First-principles data

compound, symmetry, case, method, volume [Å³/atom], experimental value
tetragonal B2AlN3, "I-4m2, no. 119", -, DFT (PBE), 7.4, -
AlB2-type yttrium diboride, -, -, DFT-LDA, 11.5, volume 11.98 Å³/atom (diffraction)
fluorite-type PtSn2, Fm-3m, -, optB86b-vdW, 23.0, volume 22.19 Å³/atom (diffraction)
trigonal MgZnSe2 (magnesium zinc selenide), "P3m1, no. 156", -, revTPSS, 24.5, -
trigonal GaBPSb, "P3m1, no. 156", +3% isotropic strain within the (0001) plane, MACE-MPA-0+D3(BJ) (machine-learned potential), 20.2, -
rhombohedral sodium hydrogen difluoride (NaHF2), "R-3m, no. 166", at p = 2 GPa, DFT-LDA, 10.5, NaHF2 (R-3m) at ambient pressure: volume 11.98 Å³/atom (diffraction)
hexagonal chromium disilicide (CrSi2), "P6_422, no. 181", -, DFT (PBE), 11.9, volume 12.02 Å³/atom (diffraction)
rhombohedral AlBAs2, "R3m, no. 160", -, PET-MAD-S 1.6 (machine-learned potential), 18.2, -
cristobalite-type boron arsenate, -, +1.5% isotropic strain within the (001) plane, PBE+D3(BJ), 11.8, unstrained BAsO4 (I-4): volume 11.26 Å³/atom (diffraction)
cubic perovskite HgCsF3, -, -, WC, 18.6, volume 19.09 Å³/atom (diffraction)
CaPb3Se4, Pm-3m, -, vdW-DF-C09, 28.3, -
rock-salt lead(II) telluride, "Fm-3m, no. 225", -, PET-OMAD-S (machine-learned potential), 33.4, volume 29.18 Å³/atom (diffraction)
antifluorite lithia, -, +1.2% isotropic strain within the (111) plane, PBE+D3, 7.9, unstrained Li2O (Fm-3m): volume 8.26 Å³/atom (diffraction)
gamma-magnesium orthosilicate, -, -1.6% isotropic strain within the (001) plane, PET-MAD-S 1.6 (machine-learned potential), 9.1, unstrained Mg2SiO4 (Fd-3m): volume 9.36 Å³/atom (diffraction)
hexagonal beryllium (Be), "P6_3/mmc, no. 194", -, CHGNet 0.3.0 (machine-learned potential), 8.1, volume 8.11 Å³/atom (diffraction)
hexagonal TiNb2N3 (titanium niobium nitride), "P-6m2, no. 187", -, DFT-LDA, 10.0, -
gamma-zirconium monohydride, -, -, r2SCAN meta-GGA, 13.1, volume 13.01 Å³/atom (diffraction)
K3AuO, Pm-3m, -, DFT (PBEsol), 28.0, volume 28.78 Å³/atom (diffraction)
hexagonal rhodium aluminide (RhAl), "P6_3/mmc, no. 194", -, DFT (PBEsol), 13.8, -
ZrWC2, P-6m2, -, DFT-LDA, 11.0, -
monoclinic magnesium antimonide (Mg3Sb2), "C2/m, no. 12", -, PET-OMAD-S (machine-learned potential), 25.7, Mg3Sb2 (P-3m1): volume 26.18 Å³/atom (diffraction)
hcp cadmium metal, -, -, DFT (PBEsol), 20.9, volume 21.59 Å³/atom (diffraction)
tetragonal Sb2GaP2As, "I-4m2, no. 119", -, PET-OMAD-S (machine-learned potential), 25.6, -
trigonal Ru2RhAl3 intermetallic, "P-3m1, no. 164", -, DFT (PBEsol), 13.1, -
fluorite-type platinum dialuminide, -, -, DFT-LDA, 16.8, volume 17.20 Å³/atom (diffraction)
trigonal Al4As3Sb, "P3m1, no. 156", -, GFN1-xTB (tight binding), 22.6, -
tetragonal InAlP2 (indium aluminum phosphide), "P-4m2, no. 115", -, PET-OMAD-S (machine-learned potential), 22.8, -
Heusler AlRu2Ti, "Fm-3m, no. 225", -, DFT (PBEsol), 13.7, -
cubic TiCu2Pt intermetallic, "Fm-3m, no. 225", -, DFT-LDA, 12.9, -
alpha-alane (AlH3), -, at p = 5 GPa, PET-OMAD-S (machine-learned potential), 7.2, "AlH3 (Pnnm) at ambient pressure: volume 9.52 Å³/atom (293 K, diffraction)"
trigonal MoHfC2 (molybdenum hafnium carbide), "P-3m1, no. 164", -, DFT-LDA, 11.4, -
Heusler AlNi2Ti, -, -, DFT (PBEsol), 12.4, -